Simulation summary

HSE run on KSnSb (P63mc, No. 186) finished: calculated band gap = 0.70 eV; vs expt.: optical gap 0.54 eV (from a Tauc plot for an indirect gap, at an unstated temperature, by diffuse reflectance)
r2SCAN+D4 run on ordered PNBr2.5Cl0.5 (P-1, No. 2) finished: calculated band gap = 2.81 eV
HSE run on Sb2O3 (P21/c, No. 14) finished: calculated band gap = 4.05 eV; vs expt.: Sb2O3 (senarmontite, Fd-3m): band gap 4.2 eV
an optimally tuned hybrid with spin-orbit coupling run on Mg2HfTiO6 (R3) finished: calculated band gap = 6.44 eV
GW (G0W0 from r2SCAN) run on zircon-type ErVO4 (remark: 4f levels left out) finished: calculated band gap = 5.20 eV
HSE run on BaGa2Se4 (Cccm) finished: calculated band gap = 2.85 eV
HSEsol run on HgCd3Te4 (P-43m) finished: calculated band gap = 1.07 eV; vs expt.: Cd0.75Hg0.25Te (alloy, F-43m): optical gap 1.15 eV (film, electrodeposited as x = 0.72, annealed at 300 C with Hg loss, optical absorption)
r²SCAN run on EuWO2N (P4/mmm) finished: calculated band gap = 0.00 eV
DD-r2SCANH with spin-orbit coupling run on Ba2AcBiO6 (Fm-3m, No. 225) finished: calculated band gap = 4.20 eV
r²SCAN run on Co3Rh4Cd (P4/mmm, No. 123) finished: calculated band gap = 0.00 eV
r²SCAN run on YFe2GeSi (I4mm, No. 107) finished: calculated band gap = 0.00 eV
r²SCAN run on SrFe2As2 (I4/mmm) finished: calculated band gap = 0.00 eV
HSE run on CsGaI4 (P42/nmc, No. 137) finished: calculated band gap = 2.91 eV
r²SCAN run on KAg6F3 (R-3m, No. 166) finished: calculated band gap = 0.00 eV
HSE run on SrGeIrO6 (P312) finished: calculated band gap = 1.82 eV
HSE run on Tl2Hg3Se4 (C2/c, No. 15) finished: calculated band gap = 1.77 eV; vs expt.: optical gap 1.57 eV (at an unstated temperature)